With PBEsol, we obtain for tetragonal HfTiAuCu (space group P4mm) an E_f of -0.34 eV per atom. With r²SCAN, we obtain for orthorhombic Pb3CdTe4 (space group Pmmm) (biaxial ε_∥ = +1%, (001) plane) a lowest ω_opt(Γ) (< 0 if imaginary) of -50.58 1/cm. Experimentally, unstrained CrB (orthorhombic, Bf type, Cmcm) has a band gap of 0 eV (metallic, no gap). Calculations on orthorhombic CrB (+2.25% shear deformation between [001] and [010]) with PBEsol+DMFT yield a calculated band gap of 0.00 eV. Calculations on hexagonal Sc4SnC2Sb (space group P-6m2) with MACE-MPA-0 (machine-learned potential) yield a volume per atom of 18.3 A^3/atom. Calculations on InAlBP3 (space group Cm) with PET-MAD-S 1.6 (machine-learned potential) yield a Debye temperature derived from elastic moduli of 490.9 K. With mBEEF, we obtain for tetragonal Ca2PtH4 (space group I4/mmm) an E_f of -0.64 eV per atom. Calculations on cubic HfHgCu4 (space group F-43m) with r²SCAN (remark: without LO-TO splitting) yield a maximum zone-center phonon frequency (no LO-TO splitting) of 323 1/cm. With r²SCAN, we obtain for Mo3Rh2Pt (space group P4/mmm) a ρ_ph(300 K) in the ab plane of 11.40 μΩ-cm, a phonon-limited resistivity along the c axis at 300 K of 15.59 μΩ-cm, an electron-phonon coupling constant λ of 0.451 and an electron mean free path at 300 K of 10.12 nm. With PET-OMAD-S (machine-learned potential), we obtain for tetragonal Ti2Ru3RhAl2 (space group P4/mmm) a volume per atom of 13.6 A^3/atom. When Ga2O3 (R-3c) is measured, the band gap is 5.1 eV (α, corundum). With GW (G0W0@PBE), we obtain for α-Ga2O3 (space group R-3c) a calculated band gap of 4.52 eV. With TM, we obtain for AlN (space group F-43m) (+2% biaxial strain in the (001) plane, other dimensions held) an energy relative to the unstrained structure of 11.22 meV/atom and a half-trace of the in-plane stress tensor (compression negative) of 8.504 GPa. With rVV10, we obtain for W2Nb2SSe7 (space group P3m1) an E_f of -0.67 eV per atom. Experimentally, Mg2GeO4 (Fd-3m) has a highest zone-centre phonon of 777 cm⁻¹ (powder, Raman). Calculations on orthorhombic Mg2GeO4 (space group Imma) with SevenNet-l3i5 (machine-learned potential) (remark: without LO-TO splitting) yield a maximum zone-center phonon frequency (no LO-TO splitting) of 740 1/cm. With HSE06, we obtain for Cs2BaSrCl6 (space group P4/m) a ρ of 3.045 g/cm^3, a ⟨d_NN⟩ of 3.047 angstrom, a lattice parameter along the a axis of 8.037 angstrom, a c-axis length of 5.939 angstrom, a mean nearest-neighbour (NN) distance of strontium for a coordination number of 6 of 2.905 angstrom and a mean nearest-neighbour (NN) distance of barium for a coordination number of 6 of 3.015 angstrom. With HSE06, we obtain for tetragonal Ir3InAl2 (space group P4/mmm) (lattice fixed to that of Ni3InAl2) a calculated band gap of 0.00 eV. Calculations on Ga3NP2 (space group Imm2) (+0.8% biaxial strain in the (001) plane) with B1WC yield a calculated minimum direct band gap of 1.216 eV. Calculations on hexagonal HfCuIn (space group P6_3mc) with PBEsol yield a volume per atom of 18.1 A^3/atom. Calculations on tetragonal RbScO2 (space group I-42d) with PBEsol (remark: without LO-TO splitting) yield a maximum zone-center phonon frequency (no LO-TO splitting) of 728 1/cm. With PBEsol, we obtain for orthorhombic ZnAlNO (space group Pca2_1) a bulk modulus B_0 of 170 GPa. Calculations on cubic CsRbV2N4 (space group F-43m) (under uniaxial strain of +2% in the [110] direction) with HSE06 yield a ρ of 4.440 g/cm^3, a ⟨d_NN⟩ of 2.183 angstrom, a d_min(Cs–first shell) of 3.389 angstrom, a longest Cs bond length in the first coordination shell of 3.605 angstrom and a mean ε_trans of -0.617 %. With PBEsol, we obtain for Sr6Cu2AuBi3 (space group Immm) a bulk modulus B_0 of 37 GPa. Calculations on tetragonal Ba2SeH2 (space group I4/mmm) with MACE-MPA-0 (machine-learned potential) yield an E_f of -1.12 eV per atom. With r²SCAN, we obtain for trigonal GeSi2 (space group P-3m1) ((0001) in-plane biaxial strain of +1%, no out-of-plane cell relaxation) an energy relative to the unstrained structure of 2.821 meV/atom and a half-trace of the in-plane stress tensor (compression negative) of 2.216 GPa. With PET-OMat-S (machine-learned potential), we obtain for tetragonal MgMnSn (space group P4/nmm) an elastic stiffness c44 of 8.64 GPa, a Poisson's ratio (Voigt–Reuss–Hill average) of 0.291, a speed of sound (longitudinal, polycrystalline) of 3.386 km s⁻¹, a transverse acoustic velocity v_T in polycrystalline form of 1.838 km s⁻¹ and a Debye temperature derived from elastic moduli of 224.6 K.